Q: What does DFT-PBEsol give for CO$_{2}$ (space group Ima2) (biaxial ε$_{∥}$ = +2%, (010) plane)?
A: The elastic strain energy is 6.868 meV atom⁻¹ and the direction-averaged in-plane stress σ$_{ip}$ (positive for tension) is 6.162 GPa.

Task: estimate the GFN1-xTB (tight binding) result for Si$_{2}$CGe (space group Cm).
Answer: DOS within ~0.2 eV of E$_{F}$ 0.050 states/eV per atom

Task: estimate the DFT-PBEsol result for silver copper antimonide (AgCu$_{2}$Sb) (space group F-43m) (4 GPa).
Answer: DOS within ~0.2 eV of E$_{F}$ 0.327 states/eV per atom and Fermi velocity averaged over the Fermi surface 6.252 10⁵ m/s

Q: What does DFT-PBEsol give for t-ZrO$_{2}$ (remark: doubtful)?
A: The elastic Debye temperature θ$_{D}$ is 528.6 K.

Q: What does DFT-r2SCAN give for CsCl-type SnTe?
A: The bulk modulus B is 42 GPa.
Measurements on SnTe (Fm-3m) find a bulk modulus of 37.8 GPa (isotropic average of measured elastic constants).

Task: estimate the vdW-DF-cx result for intermetallic AlCu (space group P4/mmm) (biaxial ε$_{∥}$ = +2.25%, (001) plane) (remark: without LO-TO splitting).
Answer: highest-frequency Γ mode without LO–TO splitting 269 cm⁻¹

Task: estimate the SevenNet-l3i5 (machine-learned potential) result for tantalum niobium carbide (Ta$_{2}$Nb$_{4}$C$_{3}$) (space group P-3m1) (under uniaxial strain of -1.5% in the [1-100] direction).
Answer: atomic volume 14.2 Å3/atom

Task: estimate the DFT (LDA) result for cubic Cs$_{2}$ZrI$_{6}$ (biaxial ε$_{∥}$ = +1.6%, (001) plane).
Answer: atomic volume 40.4 Å3/atom

Q: What does PBE+D3(BJ) give for tungsten tantalum sulfide (WTaS$_{4}$) (space group P-6m2)?
A: The E$_{form}$ is -1.06 eV per atom.

Task: estimate the DFT-PBE result for Zr$_{2}$GeSiO$_{8}$ (space group Imm2).
Answer: E$_{form}$ -2.63 eV per atom

Task: estimate the DFT (LDA) result for AgI (space group F-43m) (remark: doubtful: it includes the strain energy of another functional's geometry).
Answer: relative energy vs. the P63mc polymorph 15.27 meV atom⁻¹

Q: What does DFT-PBE give for CdZnSSe (space group P3m1) (biaxial ε$_{∥}$ = +2%, (0001) plane) (remark: without LO-TO splitting)?
A: The highest-frequency Γ mode without LO–TO splitting is 274 cm⁻¹.

Task: estimate the PBE+D3(BJ) result for indium gallium aluminum oxide (InGa$_{2}$AlO$_{6}$) (space group R3).
Answer: theoretical bandgap 2.42 eV

Task: estimate the DFT-PBE result for SrZrO3 (space group Pm-3m) (on the lattice of SrRuO3).
Answer: theoretical minimum direct band gap 3.638 eV

Task: estimate the DFT-HSE06 result for YScInN3 (space group P3m1) (-3% uniaxial strain along [0001], other dimensions held).
Answer: theoretical bandgap 2.24 eV

Q: What does AM05 give for InAuS3 (space group Cc) (-1.5% biaxial strain in the (001) plane)?
A: The CBM effective mass is 0.69 m₀.

Q: What does SevenNet-0 (machine-learned potential) give for lanthanum zinc indium carbide (La$_{6}$ZnInC$_{2}$) (space group P4/mmm)?
A: The bulk modulus B is 51 GPa.

Q: What does WC give for InGa$_{3}$N$_{2}$As$_{2}$ (space group Pm) (biaxial ε$_{∥}$ = +0.75%, (001) plane)?
A: The theoretical bandgap is 0.00 eV.

Task: estimate the DFT-PBEsol result for tungsten niobium sulfide (WNbS$_{4}$) (space group P-6m2).
Answer: DOS within ~0.2 eV of E$_{F}$ 0.420 states/eV per atom

Q: What does PBE+D3(BJ) give for Bi$_{3}$SbSeTe$_{5}$ (space group Pm) (under uniaxial strain of -0.8% in the [100] direction) (remark: doubtful: the gap is so narrow that the bands may be inverted)?
A: The hole effective mass m$_{h}$* harmonically averaged over directions is 0.091 m₀.

Q: What does DFT-PBEsol give for LaMn2Li3 (space group P6/mmm) (+1.2% uniaxial strain along [1-100])?
A: The magnetic moment per atom is 0.00 μB per atom.

Q: What does optB88-vdW give for Li2TiWO6 (space group R3) (remark: doubtful: it includes the strain energy of another functional's geometry)?
A: The E$_{form}$ is -2.74 eV per atom.

Task: estimate the DFT-PBEsol result for TiGeSiO6 (space group P2) (-2.4% uniaxial strain along [001]).
Answer: CBM effective mass 3.00 m₀

Task: estimate the SevenNet-l3i5 (machine-learned potential) result for zirconium tantalum niobium nitride (Zr$_{2}$Ta$_{3}$NbN$_{6}$) (space group P-6m2).
Answer: bulk modulus B 292 GPa